Simulation summary

BLYP gives HfZrZn2Ga4 [I4/mmm, #139] (+1% equibiaxial strain in (110), other strain components zero) an electronic DOS in a window of about ±0.2 eV centered on the Fermi energy of 0.288 states/eV per atom.

LAK predicts that Zr2HgAl [P4/mmm, #123] (remark: doubtful: it includes the strain energy of another functional's geometry) has a ΔEf of -0.18 eV/atom.

TPSSh gives Bi3SbSeTe5 [R3m] a computed energy gap of 0.80 eV.

HSE06+D3 predicts that CClN [I4mm, #107] (at p = 4 GPa) has a computed minimum direct energy gap of 6.019 eV.

HISS predicts that krypton [Fm-3m, #225] has a computed energy gap of 9.28 eV. Experimentally, Kr (solid, Fm-3m) has a band gap of 11.7 eV (20 K, optical absorption).

EAM (force field) gives TiAu4 [Pnma, #62] a V/N of 17.5 Å³/atom.

WC gives Li2GeTe3 [Cm, #8] (ordered, space group Cm) a hole effective mass (harmonic mean over directions) of 0.724 m_0.

HSE03 gives Ca3GeO [Imma] (+2% uniaxial strain along [100], other dimensions held) a computed energy gap of 0.44 eV. In experiments on Ca3GeO (Imma), the optical gap is 0.8 eV (from a Tauc plot for a direct gap, at room temperature, by diffuse reflectance, on a pressed powder).

HSE06 gives B20 chromium monogermanide [P213, #198] (at p = 6 GPa) a computed energy gap of 0.00 eV.

r2SCAN+D3(BJ) predicts that C4H10N4Se2 [P21/c, #14] has a hole effective mass (harmonic mean over directions) of 1.370 m_0.

vdW-DF2 predicts that Sr2Co2GeSi [P4mm, #99] (keeping the Sr2Rh2GeSi lattice) has an electronic DOS in a window of about ±0.2 eV centered on the Fermi energy of 1.024 states/eV per atom.

TPSS gives HfZrB2 [P4/mmm, #123] a ΔEf of -0.43 eV/atom.